{"compound": "potassium lanthanum niobium oxide KLa2NbO6", "space_group": "C2/m", "method": "HSE06", "calculated minimum vertical band gap [eV]": 5.322}
{"compound": "TiO2", "space_group": "R3m", "expt.": "TiO2 (rutile, P42/mnm): highest zone-centre phonon = 826 cm⁻¹ (Raman)", "method": "rVV10", "remark": "without LO-TO splitting", "highest Γ-point phonon frequency [cm^-1]": 720}
{"compound": "CdZn2HgSSe3", "space_group": "Cm", "system": "under biaxial strain of +0.75% in the (001) plane", "method": "r2SCANh", "calculated minimum vertical band gap [eV]": 1.321}
{"compound": "zirconium niobium ruthenium nitride ZrNbRuN3", "space_group": "P6322", "method": "HISS", "calculated E_gap [eV]": 0.00}
{"compound": "HfTeSe", "space_group": "C2/m", "system": "under biaxial strain of +1.5% in the (100) plane, other dimensions fixed", "method": "r2SCAN+D3(BJ)", "calculated E_gap [eV]": 0.31}
{"compound": "Be2SeTe", "space_group": "I-42d", "system": "under biaxial strain of +2.25% in the (100) plane, other dimensions fixed", "method": "OFR2", "calculated E_gap [eV]": 2.36}
{"compound": "Ge2Si", "space_group": "P-3m1", "system": "under biaxial strain of -0.75% in the (0001) plane", "method": "PET-MAD-S 1.6 (machine-learned potential)", "average volume per atom [Å³ per atom]": 21.6}
{"compound": "Rb2AgAuTe2", "space_group": "P-6m2", "method": "r2SCAN", "remark": "without LO-TO splitting", "highest Γ-point phonon frequency [cm^-1]": 140}